Formula, Space group, Case, experiment, Method, Remark, Result
Y2CBr2, P-3m1, -, -, r²SCAN's bands fitted to HSE06's (with spin-orbit coupling), -, "band gap of the bands used, in HSE06 with spin-orbit coupling 1.46 eV"
Tl2ScInCl6, Fm-3m, -, -, DFT-r2SCAN, -, energy of formation -1.60 eV/atom
Cs3VO(CO3)(O2)2, Cm, -, -, DFT-r2SCAN, -, density 3.97 g/cm³; energy above competing phases 48 meV/atom; cohesive energy 4.66 eV/atom
Na2SO4, C2, -, Na2SO4 (Cmcm): volume = 12.57 Å³/atom (diffraction), DFT-HSE06, -, volume 14.0 Å³/atom
MgIn2Se4, R-3m, -, -, HSE06+D3, -, energy of formation -0.88 eV/atom
K2SiO3, Cmcm, -, -, DFT-HSE06, -, calculated least direct gap 5.68 eV
Ge2BrCl3, Pc, -, -, optB86b-vdW, -, density 3.31 g/cm³; energy above competing phases 10 meV/atom
Cs2BiAuBr6, Fm-3m, -, -, r²SCAN+rVV10, -, energy of formation -1.18 eV/atom
HfP2S6, Fdd2, -, -, r²SCAN+rVV10, -, net moment 0.00 μB/atom
Y2CH, I41/amd, -, -, DFT-r2SCAN, -, calculated band gap 0.00 eV
LaBiS3, P2_1/m, temperature: 300, -, Boltzmann equation in r²SCAN, -, mean lattice thermal conductivity at 300 K by the Boltzmann equation in r2SCAN 1.53 W/(m K); lattice thermal conductivity in its worst direction at 300 K by the Boltzmann equation in r2SCAN 1.11 W/(m K); ratio of the best direction's lattice thermal conductivity to the worst's at 300 K by the Boltzmann equation in r2SCAN 2.08
NaNi2S3, P-3m1, -, -, DFT-r2SCAN, without LO-TO splitting, top optical phonon 386 cm-1